AsIn4N2Sb in P-4m2 / DFT (PBEsol) / volume: 22.4 Å³/atom
MgScInAl in Pmmm / HSE06 hybrid DFT / density of states within about 0.2 eV of the Fermi level: 0.245 states/eV per atom / mean Fermi velocity: 9.265 10⁵ m/s
Pb7S3Se3Te in R3m, (0001) biaxial strain, ε = -1% / DFT (PBEsol) / energy relative to the unstrained cell: 1.383 meV/atom / mean in-plane stress, positive in tension: -0.772 GPa
Hf2RuTi in P4/mmm / DFT (PBEsol) (remark: without LO-TO splitting) / highest zone-center phonon frequency: 225 cm-1
1T-Se2Ti in P-3m1, uniaxially strained by -1.5% along [1-100] / vdW-DF / volume: 24.3 Å³/atom; vs expt.: unstrained Se2Ti (P-3m1): volume = 21.80 Å³/atom (diffraction)
Zr3Ta5Si8 in Pm / PET-MAD-S 1.6 (machine-learned potential) / lowest optical phonon at the zone centre (negative if imaginary): 93.56 cm⁻¹
K2O in Pnma / HSE06 hybrid DFT / calculated smallest direct gap: 3.671 eV / median energy of the optical transitions: 8.586 eV
Al2S3SeTl2 in C2/m / PET-OMAD-S (machine-learned potential) / volume: 28.3 Å³/atom
CuMgP in P4/nmm / HSE12 / elastic constant C13: 71.24 GPa / elastic constant C33: 164.8 GPa / elastic constant C44: 66.23 GPa / Poisson's ratio (Hill average): 0.276 / longitudinal speed of sound in a polycrystal: 6.151 km/s / transverse speed of sound in a polycrystal: 3.420 km/s
AlGa2N4Sc in Pm, pressure: 4 GPa / r2SCAN meta-GGA / volume: 11.7 Å³/atom
HfTiBr6 in Fm-3m / WC (remark: not the ground state; doubtful: it includes the strain energy of another functional's geometry) / formation energy: -1.26 eV/atom
Br2I2K2Te in Fmmm / PET-OMAD-S (machine-learned potential) / volume: 37.4 Å³/atom
Fe7Pb in I4/mmm / DFT (PBEsol) / density of states within about 0.2 eV of the Fermi level: 0.767 states/eV per atom / spin polarisation near the Fermi level: -19.35 % / shear modulus (Hill average): 68.99 GPa / Young's modulus (Hill average): 182.7 GPa / elastic constant C11: 283.0 GPa / elastic constant C12: 78.76 GPa
TiNiAl6 in C2/m, at 10 GPa / DFT-LDA / volume: 13.2 Å³/atom
NiPdPt10 in P2/m / CHGNet 0.3.0 (machine-learned potential) (remark: doubtful: it relaxed to a cell whose proportions differ from the given one's by over 8%) / volume: 15.6 Å³/atom
Hf2SSe5Ti in P3m1, +1.5% (0001) biaxial strain, out-of-plane dimension fixed / HSE06+D3 / mean distance to the nearest neighbour: 2.607 Å / shortest distance from Se to its first shell of neighbours: 2.582 Å / longest distance from Se to its first shell of neighbours: 2.667 Å